With r²SCAN, we obtain for a (010)-oriented ORuZr6 surface (P-1) a work function of 3.30 eV.
Calculations on a (30-2)-oriented Si4V3Zr2 surface (P21/c) with r²SCAN yield a work function of 4.04 eV.
With GGA-PBEsol, we obtain for a (201)-oriented Ru5Si3 surface (Pbam) a work function of 4.94 eV.
Calculations on a (121)-oriented perovskite CaNbO3 surface with GGA-PBEsol yield a work function of 2.91 eV.
Calculations on a (111)-oriented L12 Mn3Sb surface (Pm-3m) with r²SCAN yield a work function of 4.03 eV.
Calculations on the (100) surface of Co (Im-3m) with r²SCAN yield a work function of 3.97 eV. Measurements on Co (P63/mmc) find a work function of 5 eV (UPS).
Calculations on the (132) surface of Zr3SiO (Cmcm) with r²SCAN yield a work function of 3.46 eV.
Calculations on the (310) surface of Ni4Pt5 (C2/m) with r²SCAN+rVV10 yield a work function of 5.25 eV.